## AsKZn in Pnma, no. 62
HSE06+D3 results
calculated bandgap energy: 1.3 eV

## Cl4NaZr in P2/m, no. 10
HSE06+D3 results
calculated bandgap energy: 1.6 eV

## LaTa2O5N in P4/mmm
HSE06 results
calculated bandgap energy: 2.1 eV

## defect chalcopyrite CdIn2Te4 in I-4, start: r²SCAN
GW (G0W0@r2SCAN) results
calculated bandgap energy: 1.9 eV
experiment: band gap = 1.27 eV (optical absorption)